Computed values

Sr₂SiO₄ (strontium orthosilicate) (I4/mmm) by rSCAN => mean atomic volume 12 Å3/atom
SbTeBr (P3m1), substitutional sulfur impurity at the tellurium site, 1 out of 9 by HSE06+D3(BJ) (remark: doubtful: it includes the strain energy of another functional's geometry) => substitution energy -0.1 eV
MnFe₈ (I4/mmm), (100)-oriented surface, 8.4-Å-thick slab by HSE06 hybrid DFT (remark: doubtful: it includes the strain energy of another functional's geometry) => surface energy σ 1.8 J m⁻²
MoPd12 (Im-3), (001) surface, 7.3 Å film by TM (remark: doubtful: it includes the strain energy of another functional's geometry) => surface energy σ 2.2 J m⁻²
Hf₄ZrCo₅ (P4/mmm), (110)-oriented surface, 8.8-Å-thick slab by r2SCAN+rVV10 => workfunction 4.1 eV
Cu₂Ag₇ (P3̄1m) by MACE-MPA-0 (machine-learned potential) => K0 89 GPa
Ca₂CoPtN (P4/mmm), neutral cobalt-on-platinum antisite defect, 30-atom cell, μi = μi(pure element) by r2SCAN+rVV10 (remark: doubtful: it includes the strain energy of another functional's geometry) => formation enthalpy 1.7 eV
CaNi₄Si₆ (I4̄2m), (001)-oriented surface, 4.2-Å-thick slab by DFT-LDA (remark: doubtful: it includes the strain energy of another functional's geometry) => surface energy σ 1.8 J m⁻²
K₃TiNb₂O₉ (P3̄m1), neutral titanium-on-niobium antisite defect, 30-atom cell, μi = μi(pure element) by r2SCAN meta-GGA => formation enthalpy 1.6 eV
Co₄NiPtAl₆ (C2/m) by r2SCAN+rVV10 => mean atomic volume 12 Å3/atom
SbSeCl (C2/m) by rVV10 => orientationally averaged effective hole mass (harmonic average) 0.554 mₑ
NbW2MoB4 (Amm2), neutral B vacancy (site 3 of 3), 24-atom cell by DFT (PBEsol) (remark: doubtful: the average over energy may be far from the value at the Fermi level itself, and can even change the other way) => electronic DOS in a window of about ±0.4 eV centered on the Fermi energy 0.388 states/eV per atom
SrCa₂Te₃ (Immm) by vdW-DF3-opt2 => orientationally averaged effective hole mass (harmonic average) 0.327 mₑ, Hill shear modulus 25.01 GPa, Hill-averaged Young's modulus 61.84 GPa, Poisson's ratio (Voigt–Reuss–Hill average) 0.236, longitudinal wave velocity of the polycrystalline aggregate 3.966 km/s
demicheleite-(Cl) (bismuth sulfide chloride) (Pnma), neutral argon interstitial, cell size N_atoms = 24 by HSE06@PBE => computed max. energy gap near EF 2.520 eV, computed energy gap between occupied and unoccupied states 2.520 eV; vs experimental value: undoped BiSCl (Pnma): band gap 1.89 eV (experimental value quoted from Springer Materials)
FeCo₈ (I4/mmm), (100)-oriented surface, 11.1-Å-thick slab by MEAM (force field) => surface energy σ 2.2 J m⁻²
VAu5 (P2/m) by optPBE-vdW => mean atomic volume 18 Å3/atom
Pd₂In (Pnma), (001)-oriented surface, 8.2-Å-thick slab by HSE06 hybrid DFT => computed energy band gap 0.0 eV
ZrNi2Si2 (I4/mmm) by HSE06 hybrid DFT => electronic DOS in a window of about ±0.2 eV centered on the Fermi energy 0.370 states/eV per atom
Rb₄CdP₂ (R3̄m) by PBEsol+D3(BJ) => K0 21 GPa
Mg₂La₃Pt₂AuIn (Amm2) by MACE-MPA-0 (machine-learned potential) => minimum optical phonon frequency ω_min at the Γ point (imaginary modes negative) 57.36 1/cm
Ti₃Ga₂O (P4₁32), substitutional mercury impurity at the gallium site, 1 out of 8 by OFR2 => electronic DOS in a window of about ±0.4 eV centered on the Fermi energy 0.531 states/eV per atom
Pb4SnSeTe4 (R-3m), (11-20) surface, 4.5 Å film by SOGGA => computed smallest valence-to-conduction band gap at the same k-point 1.153 eV
SbSe₂ (C2/m), atomically thin sheet, 2 ML by rev-vdW-DF2 => electron affinity (EA) 4.5 eV
In₅P₂AsSb₂ (Cm), substitutional silicon impurity at the phosphorus site, 1 out of 6 by r2SCAN+D3(BJ)-ATM (remark: doubtful) => substitution energy 1.5 eV
YbAu3 (Pmmn), (001) surface, 10.4 Å film by DFT (PBEsol) => workfunction 3.4 eV
Ti₂MoAu (P4/mmm), neutral molybdenum-on-titanium antisite defect, cell size N_atoms = 32 by HSE06 hybrid DFT => electronic DOS in a window of about ±0.4 eV centered on the Fermi energy 0.617 states/eV per atom
SrNi₃Al₂ (P6/mmm), substitutional germanium impurity at the aluminum site, 1 out of 12 by r2SCAN+SOC => substitution energy -0.1 eV
Sr₂PtCu₃As₄ (P4̄m2), substitutional lead impurity at the arsenic site (site 2 of 3), doped with 25% lead by DFT (PBEsol) => electronic DOS in a window of about ±0.4 eV centered on the Fermi energy 0.342 states/eV per atom
Cr₂TiNbN₄ (P1), substitutional carbon impurity at the nitrogen site (site 5 of 8), 1 out of 16 by r2SCAN meta-GGA (remark: doubtful: it includes the strain energy of another functional's geometry) => substitution energy 1.7 eV
CaLa (P4/nmm), (110)-oriented surface, 10.5-Å-thick slab by DFT (PBEsol) => computed energy band gap 0.0 eV
Ruddlesden-Popper strontium orthotitanate (I4/mmm), (100)-oriented surface, 7.7-Å-thick slab by DFT (PBEsol) => surface energy σ 1.0 J m⁻²
Ga₆Al₄As₅P₃Sb₂ (C2) by HSE06 hybrid DFT => mean P–neighbor distance (4 nearest neighbors) 2.404 Å, mean As–neighbor distance (4 nearest neighbors) 2.464 Å